Computed values

compound & symmetry & system & method & remark & result & experiment \\
\hline
MoTaW2 & P4mm & - & PBEsol & - & lowest optical phonon at the zone centre (negative if imaginary) 120.7 cm⁻¹; resistivity from phonons at 300 K (in the basal plane) 3.982 μΩ cm; resistivity from phonons at 300 K (along c) 3.925 μΩ cm; electron-phonon coupling constant λ 0.201; electrons' mean free path at 300 K 23.13 nm & - \\
WMo3 & P2/m & - & LDA (VWN) & - & density of states within about 0.2 eV of the Fermi level 0.589 states/eV per atom; mean Fermi velocity 7.227 10⁵ m/s & - \\
RhPtAgAl$_{3}$ & P4mm & on the lattice of RhPtNiAl3 & PBEsol & - & density of states within about 0.2 eV of the Fermi level 0.356 states/eV per atom; Drude plasma energy (mean over directions) 5.442 eV; Drude plasma energy (in the basal plane) 5.840 eV; Drude plasma energy (along c) 4.543 eV; resistivity times mean free path, ρλ (mean over directions) 11.46 10⁻¹⁶ Ω m²; resistivity times mean free path, ρλ (in the basal plane) 9.952 10⁻¹⁶ Ω m² & - \\
YTe & P$\bar{6}$m2 & - & PBEsol & - & density of states within about 0.2 eV of the Fermi level 1.320 states/eV per atom; mean Fermi velocity 2.726 10⁵ m/s; Drude plasma energy (mean over directions) 3.628 eV; Drude plasma energy (in the basal plane) 3.743 eV; Drude plasma energy (along c) 3.387 eV; resistivity times mean free path, ρλ (mean over directions) 12.89 10⁻¹⁶ Ω m² & - \\
ZnSe & - & +3% biaxial strain in the (110) plane, other dimensions held & PET-MAD-S 1.6 (machine-learned potential) & - & energy relative to the unstrained cell 17.42 meV/atom; mean in-plane stress, positive in tension 3.824 GPa & - \\
TiMoN$_{2}$ & P6$_{3}$/mmc & - & PBEsol & - & elastic constant C33 799.0 GPa; elastic constant C44 240.0 GPa; Poisson's ratio (Hill average) 0.224; longitudinal speed of sound in a polycrystal 9.229 km/s; transverse speed of sound in a polycrystal 5.503 km/s; elastic Debye temperature 852.8 K & - \\
BaCu$_{2}$Se$_{2}$ & I4/mmm & - & MACE-MPA-0 (machine-learned potential) & - & formation energy -0.86 eV/atom & - \\
α-LiAlO$_{2}$ & - & +1.6% biaxial strain in the (11-20) plane, other dimensions held & PBEsol & - & electron effective mass 0.50 m_e & - \\
AlCu & R$\bar{3}$m & - & LDA & - & density of states within about 0.2 eV of the Fermi level 0.325 states/eV per atom; mean Fermi velocity 9.178 10⁵ m/s & - \\
Au$_{2}$AgSn & P$\bar{6}$m2 & - & PBEsol & - & volume 21.1 Å³/atom & - \\
NbTa3 & P4/mmm & - & r2SCAN & without LO-TO splitting & highest zone-center phonon 195 cm-1 & - \\
cubic SrF2 & Fm-3m & - & GW (G0W0 from PBE) & - & calculated smallest direct gap 10.33 eV & - \\
β′-CuZn & - & - & PET-OMat-S (machine-learned potential) & - & volume 13.0 Å³/atom & volume = 12.77 Å³/atom (diffraction) \\
BaSi2 & R-3m & - & PET-OMAD-S (machine-learned potential) & - & volume 26.5 Å³/atom & BaSi2 (P-3m1): volume = 25.20 Å³/atom (diffraction) \\
antifluorite Mg2Sn & Fm-3m & +1% biaxial strain in the (001) plane & PBEsol & - & volume 25.9 Å³/atom & unstrained Mg2Sn (Fm-3m): volume = 25.80 Å³/atom (diffraction) \\
A15 V3Sb & Pm-3n & - & PBEsol & doubtful & electron-phonon coupling constant λ 0.362; electrons' mean free path at 300 K 3.652 nm & - \\